wurtzite GaN with Nd on 8.33% of the cation sites (stress-free, one quasi-random Ga44Nd4N48 cell) was studied in r2SCAN+rVV10 (remark: not checked against measurements), where its a lattice parameter equals 3.242 Å and its unit-cell edge c equals 5.236 Å.
Li2AgSn2 [I41/amd] was studied in DFT-r2SCAN, where its unit-cell parameter a equals 4.574 Å and its unit-cell edge length c equals 20.123 Å. In experiments on it, a = 4.563, c = 20.182 Å (single crystal, single-crystal X-ray diffraction).
Within DFT-r2SCAN, LaNi₂Si [R3̄m, rhombohedral] is found to have a unit-cell parameter a referred to hexagonal axes of 3.985 Å and a lattice parameter c (hexagonal setting) of 15.153 Å.
Within DFT-PBEsol, rutile-phase TiO₂ containing 1 Ba and 2 Ta in place of Ti atoms per 8 formula units (lowest-energy config. found, stress = 0, SG Cm, ideal rutile axes, a ≤ b) (remark: not checked against measurements; the rutile cell is probably only metastable; the rutile cell is partly reconstructed) is found to have a unit cell parameter a of 5.286 Å, a lattice constant b of 5.286 Å, a cell parameter along the c axis of 3.068 Å, a Vf.u. of 41.25 Å^3 and a largest departure of a unit-cell angle from 90° of 15.6 °.
wurtzite AlN co-doped with Be (25% of cation sites) and Si (25% of cation sites) (0 GPa, Al₂₄Be₁₂Si₁₂N₄₈ quasirandom supercell, single configuration) was studied in DFT-HSE06 (remark: not checked against measurements), where its a lattice parameter equals 2.999 Å and its unit-cell edge c equals 4.818 Å.
Cr-doped rocksalt AlN with 33.3% of the cation sites substituted (0 GPa, Al₃₂Cr₁₆N₄₈ quasirandom supercell, single configuration) was studied in DFT-r2SCAN (remark: not checked against measurements; an electronic state is unsure), where its a lattice parameter equals 4.091 Å.
Within r2SCAN+rVV10, anatase TiO₂ co-doped with 1 Sr on Ti and 2 F on O sites per 8 formula units (lowest-energy configuration found, relaxed to zero stress, space group P4̄2m, parent anatase axes with a ≤ b) (remark: not checked against measurements) is found to have a unit cell parameter a of 3.788 Å, a lattice constant b of 3.788 Å, a cell parameter along the c axis of 10.514 Å and a Vf.u. of 37.71 Å^3.
PbTaS2 [P63/mmc] was studied in DFT-r2SCAN, where its unit-cell parameter a equals 3.362 Å and its unit-cell edge length c equals 17.910 Å. In experiments on it, a = 3.3 Å (hexagonal).
polar orthorhombic (Pca21) ZrO2 with Ti on 12.5% of the cation sites ((001) film at +2% biaxial strain, one quasi-random Zr28Ti4O64 cell) was studied in r2SCAN+rVV10 (remark: not checked against measurements; the polar phase is strongly distorted), where its a lattice parameter equals 5.365 Å, its b equals 5.117 Å and its unit-cell edge c equals 5.019 Å.
rock-salt GaN with 12.5% of the cations replaced by Ca and 4.17% of the N atoms removed for charge neutrality (0 GPa, Ga₄₂Ca₆N₄₆ quasirandom supercell, single configuration) was studied in DFT-PBEsol (remark: not checked against measurements), where its a lattice parameter equals 4.417 Å.
Within r2SCAN+rVV10, rutile-phase TiO₂ containing 1 Pb and 2 Ta in place of Ti atoms per 8 formula units (lowest-energy config. found, stress = 0, SG Cm, ideal rutile axes, a ≤ b) (remark: not checked against measurements) is found to have a unit cell parameter a of 4.890 Å, a lattice constant b of 4.890 Å, a cell parameter along the c axis of 3.087 Å, a Vf.u. of 36.64 Å^3 and a largest departure of a unit-cell angle from 90° of 6.8 °.
polar orthorhombic (Pca21) ZrO₂ with Al on 6.25% of the cation sites and Ta on 6.25% of the cation sites (0 GPa, Zr₂₈Al₂Ta₂O₆₄ quasirandom supercell, single configuration) was studied in DFT-PBEsol (remark: not checked against measurements), where its a lattice parameter equals 5.257 Å, its b equals 5.012 Å and its unit-cell edge c equals 5.045 Å.
Within DFT (LDA), polar Pca2₁ orthorhombic HfO₂ ((011) thin film under -2% biaxial strain) (remark: not checked against measurements) is found to have an a lattice parameter of 5.079 Å, a b of 4.984 Å and a unit-cell edge c of 4.988 Å.
perovskite LaScO3 ((110) film at -2% biaxial strain, space group Pnma, pseudocubic axes a ≤ b) was studied in r2SCAN+rVV10 (remark: not checked against measurements), where its unit cell parameter a equals 4.050 Å, its lattice constant b equals 4.050 Å, its cell parameter along the c axis equals 3.961 Å, its Vf.u. equals 64.91 Å^3, its mean interoctahedral B–X–B bond angle equals 148.6 ° and its largest departure of a unit-cell angle from 90° equals 2.5 °.
Within DFT-r2SCAN, polar orthorhombic (Pca21) HfO2 with La on 3.12% of the cation sites, Sc on 3.12% of the cation sites and compensating vacancies on 1.56% of the O sites (stress-free, one quasi-random Hf30LaScO63 cell) (remark: not checked against measurements) is found to have an a lattice parameter of 5.256 Å, a b of 5.037 Å and a unit-cell edge c of 5.082 Å.
Within DFT-r2SCAN, GaP [F4̄3m, cubic] is found to have a unit-cell parameter a of 5.452 Å. As measured, it has a = 5.45 Å (300 K).
Within DFT-PBEsol, a rocksalt MgO/BeO (110) superlattice (stress-free P21 phase, 1 cation planes alternating with 1, pseudocubic frame with a ≤ b) (remark: not checked against measurements; the rock-salt cell is probably only metastable) is found to have a unit cell parameter a of 4.231 Å, a lattice constant b of 4.264 Å, a cell parameter along the c axis of 4.071 Å, a Vf.u. of 18.35 Å^3 and a largest departure of a unit-cell angle from 90° of 2.3 °.
4H-Ag [P63/mmc] was studied in RPBE, where its unit-cell parameter a equals 2.9763 Å and its unit-cell edge length c equals 9.7494 Å. As measured, it has a = 2.886, c = 10 Å (diffraction).
wurtzite AlN co-doped with Mg (6.25% of cation sites) and Mo (2.08% of cation sites) (0 GPa, Al₄₄Mg₃MoN₄₈ quasirandom supercell, single configuration) was studied in DFT-r2SCAN (remark: not checked against measurements), where its a lattice parameter equals 3.133 Å and its unit-cell edge c equals 4.993 Å.
W₂CoB₂ [Immm, orthorhombic] (lattice parameters a < b < c) was studied in DFT-r2SCAN, where its unit-cell parameter a equals 3.167 Å, its lattice constant b equals 4.540 Å and its unit-cell edge length c equals 7.066 Å. Experiment gives it a = 3.177 Å (quoted experimental cell, on the paper's own axes).
Within DFT-PBEsol, SrTiO₃ (perovskite, 8 f.u. cell, 4 Ba in place of Sr) (one quasi-random cell, (001) film at +3% biaxial strain, space group Ama2, pseudocubic axes a ≤ b) (remark: not checked against measurements; for one orientation of the dopants) is found to have a unit cell parameter a of 4.059 Å, a lattice constant b of 4.059 Å, a cell parameter along the c axis of 3.851 Å, a Vf.u. of 63.45 Å^3 and a mean interoctahedral B–X–B bond angle of 169.8 °.
rutile-type TiO₂ (C2/m phase, (111) film at 25% of the coherency strain on IrO₂, ideal rutile frame with a ≤ b) was studied in r2SCAN+rVV10 (remark: not checked against measurements; its symmetry isn't settled), where its unit cell parameter a equals 4.573 Å, its lattice constant b equals 4.573 Å, its cell parameter along the c axis equals 2.959 Å, its Vf.u. equals 30.95 Å^3 and its largest departure of a unit-cell angle from 90° equals 0.4 °.
hexagonal AlN (layered, sheets fixed flat) with an average Sc cation-site occupancy of 25% and the dopants in successively filled adjacent layers perpendicular to c (Al₃₆Sc₁₂N₄₈ supercell, cell shape and volume relaxed to zero stress) was studied in DFT-r2SCAN, where its a lattice parameter equals 3.436 Å and its unit-cell edge c equals 4.192 Å.
Within DFT-HSE06, ZnO (wurtzite), Ti content 4.17% of cation sites, compensating cation vacancies 4.17% of cation sites (0 GPa, Zn₄₄Ti₂O₄₈ quasirandom supercell, single configuration) (remark: not checked against measurements) is found to have an a lattice parameter of 3.258 Å and a unit-cell edge c of 5.218 Å.
Within DFT (LDA), polar orthorhombic (Pca21) ZrO₂ with Lu on 12.5% of the cation sites and Ta on 12.5% of the cation sites (0 GPa, Zr₂₄Lu₄Ta₄O₆₄ quasirandom supercell, single configuration) (remark: not checked against measurements) is found to have an a lattice parameter of 5.209 Å, a b of 5.013 Å and a unit-cell edge c of 5.032 Å.
Within DFT-r2SCAN, SrHg₂ [Imma, orthorhombic] (lattice parameters a < b < c) is found to have a unit-cell parameter a of 5.035 Å, a lattice constant b of 7.821 Å and a unit-cell edge length c of 8.698 Å. In the lab, it shows a = 4.934, b = 7.697, c = 8.472 Å (diffraction, on the paper's own axes).
Within DFT-PBEsol, rutile-phase TiO₂ containing 1 Y and 1 Ta in place of Ti atoms per 8 formula units (lowest-energy config. found, stress = 0, SG Cm, ideal rutile axes, a ≤ b) (remark: not checked against measurements) is found to have a unit cell parameter a of 4.703 Å, a lattice constant b of 4.703 Å, a cell parameter along the c axis of 3.026 Å, a Vf.u. of 33.44 Å^3 and a largest departure of a unit-cell angle from 90° of 2.1 °.
Zn₀.₆₇Mg₀.₃₃O (wurtzite), Ge content 2.08% of cation sites, compensating cation vacancies 2.08% of cation sites (0 GPa, Zn₃₀Mg₁₆GeO₄₈ quasirandom supercell, single configuration) was studied in DFT (LDA) (remark: not checked against measurements), where its a lattice parameter equals 3.211 Å and its unit-cell edge c equals 5.110 Å.
Within DFT-PBEsol, wurtzite Al₀.₇₅Sc₀.₂₅N with 4.17% Be on the cation sublattice and 4.17% O on the anion sublattice (0 GPa, Al₃₄Sc₁₂Be₂N₄₆O₂ quasirandom supercell, single configuration) (remark: not checked against measurements) is found to have an a lattice parameter of 3.227 Å and a unit-cell edge c of 4.958 Å.
rocksalt-structured AlN with substitutional Hf (12.5% of cation sites) and charge-compensating cation vacancies (4.17% of cation sites) (0 GPa, Al₄₀Hf₆N₄₈ quasirandom supercell, single configuration) was studied in DFT-PBEsol (remark: not checked against measurements), where its a lattice parameter equals 4.134 Å.
Zn₀.₆₇Mg₀.₃₃O (wurtzite), Ce content 4.17% of cation sites, compensating cation vacancies 4.17% of cation sites (0 GPa, Zn₂₈Mg₁₆Ce₂O₄₈ quasirandom supercell, single configuration) was studied in r2SCAN+rVV10 (remark: not checked against measurements), where its a lattice parameter equals 3.289 Å and its unit-cell edge c equals 5.055 Å.
sphalerite-structure AlN:(Ca,V) with 4.17 at.% Ca and 2.08 at.% V relative to all cations (0 GPa, Al₄₅Ca₂VN₄₈ quasirandom supercell, single configuration) was studied in DFT-r2SCAN (remark: not checked against measurements), where its a lattice parameter equals 4.408 Å.